Ba₂OTe (#129), -2% biaxial strain in the (001) plane; SCAN0; E_onset (α = 10 μm⁻¹): 4.409 eV; reflectivity at 589 nm: 13.73 %; refractive index at 589 nm: 2.178; k at 589 nm: 0.000; refractive index at 193 nm: 2.597; k at 193 nm: 1.262
ZrSrN₂ (#122); DFT-r2SCAN; mass density: 4.803 g/cm3; ⟨d_NN⟩: 2.208 angstrom; a-axis length: 5.828 angstrom; cell length c: 8.424 angstrom; Sr-site bond length averaged over the 4 nearest neighbours: 2.591 angstrom
Sr₄SeTe₃ (#65), -1.2% uniaxial strain along [100]; DFT-r2SCAN; hole conductivity effective mass (directional harmonic mean): 0.403 m_0; elastic strain energy: 0.903 meV atom⁻¹; axial stress under uniaxial loading (tensile positive): -0.633 GPa
Al₄Ir₅Hf (#123); PET-OMat-S (machine-learned potential); single-crystal elastic constant C44: 92.89 GPa; isotropic Poisson ratio (VRH): 0.294; polycrystalline P-wave velocity: 5.057 km s⁻¹; polycrystalline shear wave velocity: 2.732 km s⁻¹; θ_D^el: 372.9 K
Pd4Cu5 (C2/m); PET-MAD-S 1.6 (machine-learned potential); min. optical phonon freq. at Γ (imag. as negative): 73.25 cm⁻¹
AlPtV (#194), spins alternating (0001) planes; optPBE-vdW; calculated band gap: 0.00 eV
CuSr₂O₂Cl₂ (#139), +3% uniaxial strain along [110]; DFT-r2SCAN; strain averaged over the two transverse directions: -0.829 %
AuSnAs (C2); N12-SX; calculated band gap: 0.37 eV
ilmenite TiNiO₃, R-3 order with 25% unlike pairs; DFT-r2SCAN; magnetic moment: 0.40 μ_B/atom; vs experimental value: TiNiO3 (R-3): saturation moment per atom 0.446 μB (in a saturating field, 1.5 K, pulsed-field magnetisation)
CrMo₂W₂N₅ (#156), at 15 GPa; DFT-r2SCAN; a-axis length: 2.801 angstrom; cell length c: 27.81 angstrom; mass density: 11.98 g/cm3; ⟨d_NN⟩: 2.114 angstrom; shortest center-to-vertex distance in the N coordination polyhedron: 2.039 angstrom; maximum first-shell N–neighbour separation r_max: 2.190 angstrom
β-TaLi₃O₄ (#15), at 2.5 GPa; DFT-HSE06; calculated band gap: 6.13 eV; vs experimental value: TaLi3O4 (C2/c) at ambient pressure: smallest direct gap 4.85 eV (diffuse reflectance)
La3Pt2CuIn3 (P-62m); DFT-r2SCAN; E_f: -0.92 eV atom⁻¹
CoMn₂Ge (#216); DFT-PBEsol (remark: doubtful); magnetic moment: 0.75 μ_B/atom; vs experimental value: saturation moment per atom 0.7475 μB (polycrystal, 5 K, SQUID)
Ir₂Nb₅Ti (#115); N12; density of states within about 0.2 eV of the Fermi energy: 0.660 states/eV per atom
GaHf₈N₄ (#87); DFT-r2SCAN (remark: doubtful); E_f: -1.26 eV atom⁻¹
Zr₃HfP₄ (#156); DFT-PBEsol; E_f: -1.47 eV atom⁻¹
Fe2Pd3Ni3 (Pm), +0.75% biaxial strain in the (001) plane; TASK; magnetic moment: 1.16 μ_B/atom
Zn₅Pb₂SeTe₆ (#160); DFT-PBEsol; E_f: -0.22 eV atom⁻¹
Pd₆MnTi (#123); LAK; magnetic moment: 0.57 μ_B/atom
PdMnS₂ (#166); PBEsol+SOC; density of states within about 0.2 eV of the Fermi energy: 0.577 states/eV per atom; largest local spin magnetic moment μ_spin: 1.967 μ_B; maximum absolute m_orb over all atomic sites: 0.009 μ_B
InKI₃ (#148); DFT-HSE06; calculated min. direct gap: 1.605 eV
CuCsF₆ (#148); B1WC; calculated min. direct gap: 2.522 eV
NbF4 (I4/mmm); rVV10; density of states within about 0.2 eV of the Fermi energy: 0.661 states/eV per atom
Ba₃OS₂ (#164), P3m1 order with 33% unlike pairs; DFT (LDA) (remark: doubtful: it includes the strain energy of another functional's geometry); energy difference ΔE with respect to the P3̄m1 arrangement having 33% dissimilar-atom pairs: 0.008 meV atom⁻¹